Computed values

[GGA-PBEsol] Fe2CoPdB4 (Pm): average distance from the Pd site to its 7 nearest neighbors = 2.253 Å
[HSE] BeGeSb2 (P3m1): calculated band gap = 0.00 eV
[r²SCAN] PtCo3Si4 (R3): density of states N(E) averaged over approximately EF ± 0.2 eV = 0.406 states/eV per atom
[HSEsol] FeInO2Cl2, sheet: net spin moment = 0.83 Bohr magnetons per atom
[GGA-PBEsol] Ag5PS4 (Cmc2_1): mass density = 5.982 g/cm³, ⟨dNN⟩ = 2.343 Å, lattice constant a = 7.429 Å, lattice parameter b = 11.75 Å, lattice parameter c = 8.888 Å, average distance from the P site to its 3 nearest neighbors = 2.151 Å
[WC] MnI2, two-dimensional crystal, lattice fixed to that of MgI2: max. atomic spin moment ms = 4.461 μ_B
[GGA-PBE] Pd2LaAs2 (P4/mmm): formation energy per atom = -0.87 eV atom⁻¹
[GGA-PBEsol] ordered In0.5Al0.5P (Cm): lattice constant a = 14.85 Å, lattice parameter b = 4.001 Å, lattice parameter c = 6.924 Å, mass density = 3.716 g/cm³, ⟨dNN⟩ = 2.411 Å, conventional unit cell angle β = 117.7 °
[PBE+U] Mg5Tb5Gd4Au4 (P4/mmm): average volume per atom = 26.6 Å^3/atom
[PBE+D3(BJ)] Sb2Se2Te (R3m), -2% biaxial strain in the (0001) plane: lowest optical-branch frequency at the BZ center (negative for an imaginary mode) = 51.60 cm⁻¹
[GGA-PBE] BiRh2Zr2Sb (R3m), +1% [0001] uniaxial strain: mean transverse normal strain = -0.301 %
[PW91] Cd7Si (P4/mmm), +1% [001] uniaxial strain: density of states N(E) averaged over approximately EF ± 0.2 eV = 0.349 states/eV per atom
[rev-vdW-DF2] Ga2InB3Sb6 (P3m1): average volume per atom = 21.9 Å^3/atom
[GGA-PBE] MnLi4F7 (F-43m): net spin moment = 0.33 Bohr magnetons per atom
[r²SCAN] Ta2CoRbO7 (Pmma): net spin moment = 0.18 Bohr magnetons per atom
[PET-OMat-S (machine-learned potential)] BiTh2N2 (I4/mmm), under 2 GPa: average volume per atom = 23.0 Å^3/atom; vs experiment: BiTh2N2 (I4/mmm) at ambient pressure: volume = 22.62 Å³/atom (diffraction)
[EAM (force field)] PtCo (Pm-3m), under 6 GPa: average volume per atom = 12.1 Å^3/atom; vs experiment: PtCo (P4/mmm) at ambient pressure: volume = 13.34 Å³/atom (diffraction)
[r2SCAN+D3(BJ)-ATM] Sn3ZrS8 (R-3m), +1.6% [0001] uniaxial strain (remark: without LO-TO splitting): ω_max(Γ) = 333 cm⁻¹
[PET-OMat-S+D3(BJ) (machine-learned potential)] GeSSe (P3m1): formation energy per atom = -0.24 eV atom⁻¹
[r²SCAN] Pb3PtP2 (P1): calculated band gap = 0.00 eV
[MS2] InGaAl2O6 (R3), R3 order with 88% unlike pairs (remark: doubtful: it includes the strain energy of another functional's geometry): energy measured from that of the R3 ordering with an unlike-pair fraction of 25% = 13.32 meV atom⁻¹
[GGA-PBEsol] Al2Ga (P-3m1) (remark: without LO-TO splitting): ω_max(Γ) = 277 cm⁻¹
[PW91] Pb2RuNbO6 (P4/mmm): density of states N(E) averaged over approximately EF ± 0.2 eV = 0.275 states/eV per atom, DOS spin polarization near EF = -52.49 %, max. atomic spin moment ms = 0.816 μ_B
[revPBE] PbGeCSi (R3m): density of states N(E) averaged over approximately EF ± 0.2 eV = 0.416 states/eV per atom, average Fermi velocity = 8.282 10⁵ m/s
[GGA-PBEsol] AlTi3Cu4 (Im-3m): average volume per atom = 13.7 Å^3/atom
[PW91] PdCo2HfSi4 (Pm), (010) in-plane biaxial strain of -2.25%, no out-of-plane cell relaxation: density of states N(E) averaged over approximately EF ± 0.2 eV = 0.445 states/eV per atom
[DFT-LDA] InScY2N4 (R3m), -3.6% isotropic strain within the (0001) plane: calculated smallest direct gap = 1.107 eV
[r²SCAN] Cd2SSe (R3m) (remark: doubtful: two programs disagree under PBEsol): mean high-frequency relative permittivity = 5.957, long-wavelength refractive index n∞ averaged over polarisation directions = 2.441; vs experiment: Cd2SSe (alloy, P63mc): refractive index = 2.35 (film, transmission)
[r²SCAN] LuLaO3 (C2/m), +2% [100] uniaxial strain, lateral dimensions fixed: calculated smallest direct gap = 4.384 eV; vs experiment: LuLaO3 (Pnma): optical gap = 5.6 eV (at an unstated temperature, on a single crystal)
[GW (G0W0 from PBE)] ordered Zn0.5Hg0.5S (P-4m2), lattice fixed to that of CdHgS2: calculated smallest direct gap = 0.774 eV
[GGA-PBEsol] ordered In0.5Ga0.5Se, two-dimensional crystal: lattice constant a = 3.861 Å, lattice parameter b = 20.13 Å, ⟨dNN⟩ = 2.516 Å, thickness between the outermost atoms = 5.287 Å, shortest Ga nearest-neighbour distance = 2.453 Å, longest Ga bond length in the first coordination shell = 2.602 Å
[GGA-PBEsol] PbTiSr2O6 (P4/mmm): stiffness matrix element C33 = 274.2 GPa, stiffness matrix element C44 = 70.83 GPa